## Hf1 S3 Se3 Ti1 Zr1 (R3)
HSE06+D3 results
lowest photon energy hν with α ≥ 10 μm⁻¹: 1.634 eV
spectral reflectance at 589 nm: 38.57 %
real refractive index (589 nm): 4.116
extinction coefficient κ (λ = 589 nm): 0.793
real refractive index (193 nm): 2.119
extinction coefficient κ (λ = 193 nm): 1.514

## CuInTe2 (copper indium telluride) (Pmn21)
PET-OMat-S+D3(BJ) (machine-learned potential) results
bulk modulus K: 47 GPa
observed: CuInTe2 (I-42d): bulk modulus = 36 GPa

## Al1 Ga1 Ru1 (Fdd2)
r²SCAN results
remark: doubtful: the gap is so narrow that the bands may be inverted
directionally averaged hole effective mass (harmonic mean): 0.215 mₑ

## Ru2 Si1 W1, (110) thin film, thickness ≈ 8 Å, indices referred to the ordered cell, Co substituted for the outermost Ru
PBEsol results
work function Φ: 4.64 eV

## Hf5ZrAlAs2 (Amm2)
LAK results
near-Fermi-level density of states (DOS, window half-width ≈ 0.4 eV): 0.317 states/eV per atom

## Cd1 Mg2 Se5 Zn2(100) surface (I-4m2), slab thickness = 8.2 Å
HISS results
electron affinity (EA): 3.50 eV

## Au1 K5 P2 (R-3m)
PET-OMat-S (machine-learned potential) results
remark: without LO-TO splitting
top zone-centre optical mode: 296 cm⁻¹

## HfTi2N (Cmmm), Pb substituting for Ti, 1 in 18
r²SCAN results
near-Fermi-level density of states (DOS, window half-width ≈ 0.4 eV): 0.546 states/eV per atom